1. ordered Sn0.2Si0.8C (R3m), biaxially strained by -1% in the (0001) plane: GFN1-xTB (tight binding) volume 11.5 Å³ per atom
2. 4H-SiC (P63mc), at 10 GPa: Tersoff (force field) volume 9.9 Å³ per atom; vs lab value: SiC (R3m) at ambient pressure: volume 10.36 Å³/atom (diffraction)
3. Ti2GaAl (Pmmm): PBE volume 16.0 Å³ per atom
4. MoSi2-type Au2Al (I4/mmm), -1% axial strain in the [001] direction: PET-OMat-S (machine-learned potential) volume 16.7 Å³ per atom
5. HfTi2 (C2/m), +1.2% axial strain in the [001] direction: r2SCAN volume 19.1 Å³ per atom
6. CuGe2Pb3O6 (P4mm): rev-vdW-DF2 volume 16.9 Å³ per atom
7. WSSe (P-6m2): LDA volume 18.3 Å³ per atom
8. IrCuAl (Imma), P = 12 GPa: PET-OMat-S (machine-learned potential) volume 13.5 Å³ per atom